* monoclinic Sn$_{2}$Si$_{4}$CGe$_{5}$ (#8), P = 4 GPa: r2SCAN volume per atom 20.5 Å^3/atom
* tetragonal Ba$_{2}$TiTaO$_{6}$ (#123): PBE volume per atom 13.7 Å^3/atom
* trigonal Nb$_{4}$BPTe$_{2}$ (#164), +1.5% (0001) biaxial strain: PBE volume per atom 18.4 Å^3/atom
* orthorhombic TiW$_{2}$CN$_{2}$ (#38): LDA volume per atom 9.9 Å^3/atom
* trigonal PtOSe (#156): LDA volume per atom 14.2 Å^3/atom
* Sn5Pb7Si4 (P3m1): PBEsol volume per atom 33.0 Å^3/atom
* cubic Fe$_{3}$HgC (#221): LAK (remark: doubtful) volume per atom 13.1 Å^3/atom
* orthorhombic ZnGeP$_{2}$ (#33): PBE volume per atom 20.6 Å^3/atom; vs experiment: ZnGeP2 (I-42d): volume = 20.05 Å³/atom (diffraction)
* AlB3Sb4 (P-6m2): PBE+D3(BJ) volume per atom 21.2 Å^3/atom
* Na3LiZn2S4 (Imm2), +0.8% uniaxial strain along [100]: PBEsol volume per atom 19.5 Å^3/atom
* hexagonal ZrMoCS (#187), ordering with P$\bar{6}$m2 symmetry, 0% of pairs unlike: PBEsol volume per atom 13.9 Å^3/atom
* rhombohedral RbBe$_{2}$BO$_{3}$F$_{2}$ (#155): PBE volume per atom 13.2 Å^3/atom; vs experiment: volume = 12.53 Å³/atom (293 K, diffraction)
* monoclinic Rb$_{6}$ClBr$_{5}$ (#12), +1% (100) biaxial strain: MACE-MPA-0 (machine-learned potential) volume per atom 36.5 Å^3/atom
* Nb2MoRu9 (P4/mmm), at 4 GPa: PBEsol volume per atom 14.1 Å^3/atom
* hexagonal AlN (#187): rSCAN volume per atom 8.8 Å^3/atom; vs experiment: AlN (P63mc): volume = 10.43 Å³/atom (diffraction)
* B3Al3N4P2 (Cm): PBEsol volume per atom 10.7 Å^3/atom
* triclinic Ag$_{3}$VO$_{4}$ (#2), +3% (001) biaxial strain: r2SCAN volume per atom 14.9 Å^3/atom; vs experiment: unstrained Ag3VO4 (C2/c): volume = 14.58 Å³/atom (100 K, diffraction)
* tetragonal SbAlO$_{3}$ (#99): rev-vdW-DF2 volume per atom 11.5 Å^3/atom
* rhombohedral ScInGaAlO$_{6}$ (#146), +1.5% (0001) biaxial strain: PBEsol volume per atom 10.8 Å^3/atom
* CuAu-ordered InGaSb$_{2}$ (#115): PBEsol volume per atom 31.3 Å^3/atom
* beta-Si$_{3}$N$_{4}$ (#176), initialized in the P63 phase: vdW-DF volume per atom 10.9 Å^3/atom; vs experiment: volume = 10.40 Å³/atom (295 K, diffraction)
* BaCaZr2O6 (P4/mmm): rigid-ion Morse (force field) volume per atom 14.4 Å^3/atom
* tetragonal K$_{4}$SrSe$_{2}$F$_{2}$ (#123): LDA volume per atom 32.3 Å^3/atom
* CdHgZn3S5 (R3m), +1.6% biaxial strain in the (0001) plane: r2SCAN volume per atom 22.3 Å^3/atom